Calculated properties

formula; space group; case; method; remark; result; measured
LaMnSi2; Cmcm; -; PBEsol+SOC; -; "density of states within about 0.2 eV of the Fermi energy 0.442 states/eV per atom; largest single-site spin moment (m_max) 1.851 μ_B; maximum on-site orbital magnetic moment (absolute value) 0.029 μ_B"; ordered moment = 2.07 μB (for Mn, give or take 0.19, at 2 K, by neutron diffraction, on a powder)
Pt6GaGe; I-42m; -; HSE06; -; density of states within about 0.2 eV of the Fermi energy 0.411 states/eV per atom; -
K2Ag2CuPdS4; Cm; -; HSE06; doubtful: the cell's symmetry or starting geometry may have kept it from a lower structure; density of states within about 0.2 eV of the Fermi energy 0.234 states/eV per atom; -
HgAg4; Immm; -; optB86b-vdW; -; density of states within about 0.2 eV of the Fermi energy 0.296 states/eV per atom; -
Pt7Cu; Fm-3m; +3% biaxial strain in the (001) plane, other dimensions held; HSE06; -; density of states within about 0.2 eV of the Fermi energy 0.725 states/eV per atom; -
CrFeH; Pmma; -0.75% biaxial strain in the (100) plane; rVV10; -; density of states within about 0.2 eV of the Fermi energy 0.773 states/eV per atom; -
Cu3FeSe2S2; Cmm2; -; optB88-vdW; -; "density of states within about 0.2 eV of the Fermi energy 0.397 states/eV per atom; DOS spin polarization near EF 93.57 %; largest single-site spin moment (m_max) 2.782 μ_B"; -
Pu2Rh2In; P4/mbm; +1.6% uniaxial strain along [100]; r2SCAN; -; "density of states within about 0.2 eV of the Fermi energy 1.322 states/eV per atom; DOS spin polarization near EF 69.35 %; largest single-site spin moment (m_max) 4.948 μ_B"; -